DFT results

According to DFT (PBEsol), B82 Ni2In has a volume of 13.5 Å³/atom. Experiment gives it a volume of 13.56 Å³/atom (diffraction).
At the MACE-MPA-0 (machine-learned potential) level, NbMo3 [Pm-3m] (remark: without LO-TO splitting) shows a highest zone-center phonon frequency of 219 cm-1.
According to DFT-LDA, wurtzite InSb has a volume of 33.5 Å³/atom. Experiment gives InSb (F-43m) a volume of 33.85 Å³/atom (diffraction).
According to DFT (PBEsol), Hf2ZrTiO8 [Cm] (at 2 GPa) has a volume of 13.2 Å³/atom.